Simulation summary

Task: estimate the r²SCAN result for MgZrNi2 [Fm-3m].
Answer: V/N 15.0 Å³/atom

Q: What does GW (G₀W₀@r²SCAN) give for Cd₅Hg₂STe₆ [Cm, monoclinic] (+1.2% biaxial strain in the (001) plane)?
A: The calculated Eg is 0.95 eV.

Task: estimate the r²SCAN result for AuCuI₆K₂ [I4/mmm, tetragonal].
Answer: ΔEf -0.88 eV/atom

Task: estimate the MGGAC result for CaVAsO6 [P312].
Answer: calculated direct gap Eg,dir 2.387 eV

Q: What does HSE06 give for Cu₂In₂Mg₃ [R3̄m, rhombohedral]?
A: The C33 is 83.29 GPa, the C44 is 23.65 GPa, the Poisson's ratio (Voigt–Reuss–Hill average) is 0.321, the polycrystalline longitudinal sound velocity is 4.044 km s⁻¹, the transverse wave speed cT in a polycrystalline solid is 2.079 km s⁻¹ and the elastic-constant Debye temperature TD is 257.9 K.

Q: What does HSE06 give for AsNiV [Pnma, orthorhombic]?
A: The D(E) averaged from about 0.4 eV below to about 0.4 eV above EF is 0.391 states/eV per atom.

Q: What does HSE06 give for LaMnO₆Sb [P312, trigonal] (+2% biaxial strain in the (0001) plane)?
A: The net magnetic moment μ is 0.33 μB/atom.

Q: What does SevenNet-l3i5 (machine-learned potential) give for NiRuCu3 [Imm2]?
A: The K0 is 185 GPa.

Task: estimate the r²SCAN result for ε-NTa [P6̄2m, hexagonal] (+1.2% shear strain between [1-100] and [11-20]).
Answer: D(E) averaged from about 0.2 eV below to about 0.2 eV above EF 0.087 states/eV per atom, total energy per atom referenced to zero strain 0.871 meV/atom and shear stress τ 2.040 GPa

Q: What does r²SCAN give for AlB₄Fe₃ [Pmmm, orthorhombic]?
A: The net magnetic moment μ is 0.52 μB/atom.

Task: estimate the SevenNet-0 (machine-learned potential) result for BiO₆SbSc₂ [R3, rhombohedral].
Answer: V/N 14.7 Å³/atom

Task: estimate the HSE06 result for CrIn [P4/nmm, tetragonal] (remark: not the ground state; doubtful).
Answer: V/N 17.2 Å³/atom

Q: What does TM give for C₂GeSiSn₄ [Pm, monoclinic] (at 2 GPa)?
A: The D(E) averaged from about 0.2 eV below to about 0.2 eV above EF is 0.226 states/eV per atom.

Task: estimate the PBEsol+DMFT result for FeMnO₇Sr₃ [Cmcm, orthorhombic] (remark: not the ground state).
Answer: maximum long-time d-shell magnetic moment in the paramagnetic phase 3.681 Bohr magnetons and instantaneous d-shell moment (maximum over sites) 3.835 Bohr magnetons

Task: estimate the HSE06+D3 result for C₄H₅N₃O₂ [P1, triclinic] (+3% uniaxial strain along [100], other dimensions held).
Answer: calculated direct gap Eg,dir 3.454 eV and orientationally averaged effective hole mass (harmonic average) 1.710 m₀

Q: What does MACE-MPA-0 (machine-learned potential) give for Co₂O₃ [Ia3̄, cubic]?
A: The K0 is 105 GPa.

Q: What does PET-OMAD-S (machine-learned potential) give for AgV₇ [Im3̄m, cubic]?
A: The V/N is 13.4 Å³/atom.

Task: estimate the HSE06 result for Cd₃PbSeTe₃ [Pmm2, orthorhombic] (+0.5% biaxial strain in the (001) plane).
Answer: calculated direct gap Eg,dir 2.213 eV, total energy per atom referenced to zero strain 0.116 meV/atom and average in-plane stress (tensile positive) 0.152 GPa

Q: What does r²SCAN give for As₃Ge₂PSn₂ [C2, monoclinic]?
A: The ΔEf is 0.16 eV/atom.

Task: estimate the HSE06+D3 result for C₂H₅N₁₁O₂ [P1̄, triclinic] (at 4.5 GPa).
Answer: lattice constant a 6.670 Å, cell length b 6.947 Å, c lattice constant 8.360 Å, density 2.027 g cm⁻³, ⟨dNN⟩ 1.187 Å and shortest bond length from N to its first coordination sphere 1.026 Å
When C2H5N11O2 (P-1) is measured, a = 7.108, b = 7.304, c = 8.78 Å (single crystal, 153 K, single-crystal X-ray diffraction, on the paper's own axes).

Q: What does GGA-PBEsol give for CoAg3Cu4 [P2/m]?
A: The V/N is 13.3 Å³/atom.

Task: estimate the optB86b-vdW result for CaCu₂O₃ [Pmmn, orthorhombic] (+0.5% biaxial strain in the (001) plane).
Answer: D(E) averaged from about 0.4 eV below to about 0.4 eV above EF 0.290 states/eV per atom

Q: What does WC give for Cu₂LaO₄Y [P3̄m1, trigonal]?
A: The K0 is 116 GPa.

Task: estimate the SCAN result for GeSe [P6₃/mmc, hexagonal].
Answer: D(E) averaged from about 0.2 eV below to about 0.2 eV above EF 0.161 states/eV per atom and Fermi-surface average of vF 4.251 10⁵ m/s

Task: estimate the rVV10 result for SnSSe [R3m].
Answer: density 5.192 g cm⁻³, ⟨dNN⟩ 2.771 Å, lattice constant a 3.844 Å, c lattice constant 34.45 Å and Sn-site bond length averaged over the 6 nearest neighbours 2.801 Å

Task: estimate the DSH result for BiO₄Sc [Cmmm, orthorhombic].
Answer: calculated Eg 2.83 eV

Q: What does PET-OMAD-S (machine-learned potential) give for PbCd2Se3 [C2/c]?
A: The V/N is 24.2 Å³/atom.

Task: estimate the HSE06 result for Ga₂S₂SeTeZn [P1, triclinic] (+1.6% uniaxial strain along [001]).
Answer: average lateral strain -0.465 %

Task: estimate the mBEEF result for BeCu₂PbSe₄ [Aem2, orthorhombic] (remark: doubtful: it includes the strain energy of another functional's geometry).
Answer: ΔEf -0.35 eV/atom

Q: What does r²SCAN give for Ag5F4Cl [I4/m]?
A: The calculated direct gap Eg,dir is 0.689 eV.

Q: What does r²SCAN give for BaO₆RhW [P312, trigonal]?
A: The V/N is 15.2 Å³/atom.

Task: estimate the LDA result for Li₄MnTe₄ [I4̄2m, tetragonal].
Answer: D(E) averaged from about 0.2 eV below to about 0.2 eV above EF 0.411 states/eV per atom, near-EF spin polarization 99.45 % and largest local magnetic moment (spin contribution) 3.202 Bohr magnetons